Simulation summary

## Cu₂CoO₃ (Pmmn)
r2SCAN results
largest atom-resolved magnetic moment: 2.49 μB
saturation magnetic polarisation Js: 0.00 T
energy of the lowest non-ferromagnetic order relative to the ferromagnetic state: -80 meV per magnetic atom

## Sb₂Se₃ (R3̄m)
HSE06+D3 results
average volume per atom: 25.4 A^3/atom
measured: Sb2Se3 (Pnma): volume = 26.92 Å³/atom (diffraction)

## Cr₂SiB₂ (Cmmm), (111) surface, NM calculation
r2SCAN results
vacuum work function: 4.78 eV

## Cu₂CdSiTeS₃ (Cm)
r2SCAN results
ρ: 4.83 g/cm3
energy relative to the most stable decomposition products: 58 meV per atom
cohesive energy per atom: 3.58 eV per atom

## PbCu2Te2S (Imm2)
r2SCAN results
ρ: 6.41 g/cm3
energy relative to the most stable decomposition products: 95 meV per atom
cohesive energy per atom: 3.22 eV per atom
density of states at the Fermi level: 0.46 per eV per atom

## ZnGa₁₀O₁₆ (R3m)
r2SCAN results
maximum directional lattice thermal conductivity at 300 K from the Boltzmann transport equation with r2SCAN: 13.55 W/m·K

## Zn₂TaN₃ (Cmc2₁), gap: HSE06, wavelength: 589, thickness: 500
r2SCAN with independent particles and HSE06's gap, at long wavelengths results
n(0) (IPA): 2.43
zero-frequency birefringence at the independent-particle level: 0.072

## Sc₂InAl₂ (P4/mbm)
r2SCAN, at 300 K with vibrations results
r2SCAN volume at 300 K including vibrational effects: 20.89 A^3/atom

## Mg₂MoO₄ (P4₁22)
r2SCAN+U results
ρ: 4.39 g/cm3
energy relative to the most stable decomposition products: 30 meV per atom

## Cu2ZnSnS4 (I-4)
r2SCAN results
calculated bandgap energy: 0.48 eV

## ordered MgTe₀.₂₅Se₀.₇₅ (R3m)
an optimally tuned hybrid with spin-orbit coupling results
calculated bandgap energy: 3.13 eV

## LaNiOs (Imma)
r2SCAN results
remark: the magnetic order is undecided
magnetic moment per atom: 0.03 μB per atom

## Al₄V₂O₉ (P3̄c1)
r2SCAN+U, with HSE06's ε∞ results
max. Gamma-point phonon frequency (incl. LO/TO splitting): 847 1/cm
refractive index for light polarised along the slowest principal axis: 1.95

## ordered PbHf₀.₇₅Ti₀.₂₅O₃ (Pm), gap: own, wavelength: 589, thickness: 500
r2SCAN with independent particles and r2SCANh's gap, where absorption reaches 1 per μm results
remark: by direct transitions alone, 0.13 eV above the indirect gap
optical absorption edge taken at α = 1 μm⁻¹: 4.10 eV

## thortveitite-type Cd₂As₂O₇
HSE06, of the electrons alone, at long wavelengths results
Δn: 0.037
refractive index: 1.788

## ordered Hg₀.₅Cd₀.₅S (P3m1)
HSE06 results
calculated minimum direct band gap: 1.14 eV
calculated electronic band gap Eg with SOC included: 1.13 eV
ρ: 6.08 g/cm3
energy relative to the most stable decomposition products: 2 meV per atom

## Tl2SeS (Fmmm)
HSE06 results
calculated bandgap energy: 0.92 eV

## BaSmCuS₃ (Cmcm)
DD-r2SCANH results
remark: 4f levels left out
calculated bandgap energy: 2.41 eV

## Pm4HgS2 (R-3m)
r2SCAN+rVV10 results
remark: 4f moments left out; the magnetic order is undecided
largest atom-resolved magnetic moment: 0.09 μB
saturation magnetic polarisation Js: 0.03 T
magnitude of the spin polarization at the Fermi level: 34 %

## TiNbB₂ (Amm2)
r2SCAN results
formation energy per atom: -0.88 eV per atom

## hexagonal perovskite Ba₅Ta₄O₁₅, (0001) surface
r2SCAN results
surface energy γ: 0.69 J m⁻²

## Mn3Sn (Fm-3m), double counting: fixed, bands: r2scan, kelvin: 600, wavelength: 5000
r2SCAN+DMFT at 600 K with a fixed double counting results
energy gap of the paramagnetic phase in the DMFT optical-response calculation: 0.0 eV
DMFT-calculated reflectivity R at λ = 5000 nm: 79 %
DMFT absorption coefficient at 5000 nm: 21.7 per μm
DMFT optical spectral weight below 0.5 eV relative to band theory: 77 %
DMFT solar absorptance of a flat surface: 46.3 %
T_vis of a 10 nm metal film from DMFT: 27 %
measured: Mn3Sn (P63/mmc): band gap = 0 eV (a metal, no gap)

## Li₂BeI₄ (I4̄2m)
HSE06 results
calculated bandgap energy: 5.31 eV

## MgPo (F4̄3m)
G0W0 from r2SCAN results
electron energy at the onset of rapid impact ionization from G0W0: 7.05 eV
calculated G0W0 band gap used for the impact ionization rates: 2.51 eV
hole energy at the onset of rapid impact ionization from G₀W₀: 11.8 eV
G_0W_0 lifetime τe at E − E_CBM = 15 eV: 0.53 fs

## Cu2MgSiTe4 (I-42m)
r2SCAN+rVV10 results
r2SCAN-BTE κl ∥ a at 300 K: 6.52 W/m·K
r2SCAN lattice thermal conductivity κL in the b direction at 300 K from the phonon Boltzmann equation: 6.52 W/m·K
lattice thermal conductivity along the c axis at 300 K (BTE, r2SCAN): 5.19 W/m·K
phonon mean free path at 50% cumulative lattice thermal conductivity at 300 K (BTE, r2SCAN): 108.1 nm
κL (avg., isotopically pure, 300 K, r2SCAN-BTE): 6.20 W/m·K
four-phonon contribution to the total scattering rate of heat-carrying phonons at 300 K (BTE, r2SCAN): 17.8 %

## ScPtSi₂ (Pnma)
r2SCAN results
modulus of elasticity in shear: 68 GPa
Young's modulus: 176 GPa

## AgBi3O6 (P2/m)
r2SCAN results
modulus of elasticity in shear: 33 GPa
Young's modulus: 87 GPa

## C15 HfW₂, (111) surface
r2SCAN results
vacuum work function: 3.08 eV

## Mg₂TiIn₄ (Cmmm)
PBEsol results
ρ: 6.11 g/cm3
energy relative to the most stable decomposition products: 62 meV per atom
density of states at the Fermi level: 0.63 per eV per atom

## Ba₂VO₄ (P2₁/c)
r2SCAN with the gap of HSE06, with independent particles results
film extinction coefficient at 365 nm: 0.05
refractive index n of the film at 365 nm: 2.03

## Hf₂InN (P6₃/mmc), (101̄3) surface
r2SCAN results
vacuum work function: 3.95 eV

## Ba₄Lu₆O₁₃ (Iba2)
r2SCAN results
ρ: 7.88 g/cm3
energy relative to the most stable decomposition products: 64 meV per atom
cohesive energy per atom: 6.54 eV per atom